Simulation summary

Crystal; Space group; System; Method; Mean atomic volume [Å^3/atom]; measured
TaNb2Mn3; I4/mmm; I4/mmm order with 56% unlike pairs; GGA-PBEsol; 13.9; -
BaCa3O4; Cmmm; -; r²SCAN; 15.8; -
Fe3B; Pnma; +2% biaxial strain in the (010) plane; PET-OMat-S (machine-learned potential); 10.0; -
Ti5Rh; C2/m, No. 12; -; r²SCAN; 16.2; -
Ta8Co; I4/mmm, No. 139; biaxial ε_∥ = -3%, (001) plane; GGA-PBEsol; 16.3; -
Ca3GeO; Imma, No. 74; +1% axial strain in the [100] direction; PET-OMat-S+D3(BJ) (machine-learned potential); 20.6; unstrained Ca3GeO (Pm-3m): volume 21.14 Å³/atom (diffraction)
SrZnC2O6; R-3, No. 148; -; r²SCAN+D3(BJ)-ATM; 11.5; -
CsAu; Pm-3m, No. 221; -; rSCAN; 39.2; volume 38.71 Å³/atom (diffraction)
Ti2GaC; R3m, No. 160; -2% axial strain in the [1-100] direction; SevenNet-0 (machine-learned potential); 13.7; -
Ca4TiN4; P-1, No. 2; -3% axial strain in the [001] direction; GGA-PBEsol; 15.3; unstrained Ca4TiN4 (P-1): volume 15.77 Å³/atom (diffraction)
Pb4Sn2Se5Te; P3m1, No. 156; -; optB88-vdW; 30.9; -
C2H8N4O3; P2_1/c, No. 14; at 0.5 GPa; HSE06+D3(BJ); 8.2; C2H8N4O3 (P21/c) at ambient pressure: volume 8.65 Å³/atom (293 K, diffraction)
MoSn4C5; P3m1, No. 156; -; GGA-PBEsol; 15.3; -
CuAl5; P-3m1, No. 164; -; rev-vdW-DF2; 15.5; -
ScGaMgO4; R3m, No. 160; -; GGA-PBEsol; 11.2; -
Y3Au2Ag3; P-62m, No. 189; -; SG4; 21.9; -